The (10-10) surface of wurtzite InP (P63mc) (14.6 Å film) was studied in HSE06@PBE, where its calculated E_g (direct) equals 1.443 eV. Experimentally, InP (P63mc) has a band gap of 1.42 eV (nanostructure, 300 K, photoluminescence).
Within GLLB-SC, a sheet of beta-GaSe (3 layers thick) is found to have a calculated E_g (direct) of 2.155 eV. Measurements on bulk GaSe (P63/mmc) find a smallest direct gap of 1.97 eV (powder, diffuse reflectance).
Within HSE03, W2MoSi6 (C222) is found to have a calculated E_g (direct) of 0.855 eV.
the (11-20) In3GaAlP5 surface (R3m) (film thickness 6.1 Å) was studied in HSE03, where its calculated E_g (direct) equals 1.222 eV.
CdS (P6_3/mmc) was studied in HSE06@PBE, where its calculated E_g (direct) equals 1.496 eV. Experimentally, CdS (wurtzite, P63mc) has a band gap of 2.42 eV (at Γ).
FeAs4 (C2/c) was studied in r2SCAN meta-GGA, where its calculated E_g (direct) equals 0.701 eV.
A sheet of BiTeCl (P6_3mc) (1L nanosheet) was studied in LDA (VWN), where its calculated E_g (direct) equals 1.729 eV. Measurements on BiTeCl (P63mc) find a band gap of 0.77 eV (an absorption edge that doping may raise slightly, at 5 K, by infrared transmission, on thin flakes).
The (010) surface of InGaAlP3 (Imm2) (4.0 Å film) was studied in PBE+D3(BJ), where its calculated E_g (direct) equals 1.715 eV.
Within HSE06 hybrid DFT, the (11-20) wurtzite AlAs surface (P6_3mc) (film thickness 10.1 Å) is found to have a calculated E_g (direct) of 2.484 eV. In experiments on bulk AlAs (zincblende, F-43m), the smallest direct gap is 3.03 eV (300 K, excitonic gap, photoluminescence).
Within DFT (PBE), the (001) MgSiO3 surface (C2/m) (film thickness 5.6 Å) is found to have a calculated E_g (direct) of 2.760 eV. As measured, bulk MgSiO3 (enstatite, Pbca) has a band gap of 8.8 eV (300 K, normal-incidence specular reflectance).
Within RPBE, SrCdSbF (P4/nmm) is found to have a calculated E_g (direct) of 0.869 eV.
The (110) surface of ScYN2 (P4/mmm) (9.4 Å film) was studied in DFT (PBE) (remark: doubtful: the gap is so narrow that the bands may be crossed or inverted), where its calculated E_g (direct) equals 0.064 eV.